First-principles data

With PBE0, we obtain for RbHTeO3 (space group P1) a volume of 19.5 Å³ per atom. With r²SCAN+rVV10, we obtain for RbI2O5F (space group Pc, monoclinic) a volume of 19.0 Å³ per atom. Calculations on KNaPb2O3 (space group C2) with r²SCAN yield a volume of 19.4 Å³ per atom. Calculations on NaSi2N3 (space group Cmc21, orthorhombic) with HSE06 yield a volume of 10.5 Å³ per atom. In experiments on it, the volume is 10.59 Å³/atom (293 K, diffraction). Calculations on RaBeCl4 (space group C2/m) with r²SCAN+rVV10 yield a volume of 27.2 Å³ per atom. Calculations on Pd2BaSi (space group Pmmn, orthorhombic) with r²SCAN yield a volume of 22.9 Å³ per atom. With r²SCAN, we obtain for ordered NaCaI1.5Br1.5 (space group R3, rhombohedral) a volume of 35.2 Å³ per atom. Calculations on imiterite (HgAg2S2) with r²SCAN yield a volume of 20.8 Å³ per atom. In experiments on it, the volume is 20.34 Å³/atom (diffraction). Calculations on RhVSi (space group Pnma, orthorhombic) with r²SCAN yield a volume of 13.8 Å³ per atom. With r²SCAN+rVV10, we obtain for B2 KI a volume of 38.1 Å³ per atom. In the lab, KI (Fm-3m) shows a volume of 43.78 Å³/atom (diffraction). With r²SCAN, we obtain for Be2CuBS4 (space group I-42m, tetragonal) a volume of 14.2 Å³ per atom. Calculations on matlockite (PbClF) with r²SCAN yield a volume of 20.5 Å³ per atom. As measured, it has a volume of 20.31 Å³/atom (diffraction). Calculations on NaZnFe2O4 (space group R-3m) with r²SCAN yield a volume of 10.2 Å³ per atom. With HSE06, we obtain for In3AlAsP3 (space group Pmm2) a volume of 24.8 Å³ per atom. With r²SCAN+rVV10, we obtain for CaHI (space group P4/nmm, tetragonal) a volume of 23.4 Å³ per atom. In the lab, it shows a volume of 24.70 Å³/atom (diffraction). With r²SCAN, we obtain for AgBa2NaH6 (space group P4/mmm, tetragonal) a volume of 14.6 Å³ per atom.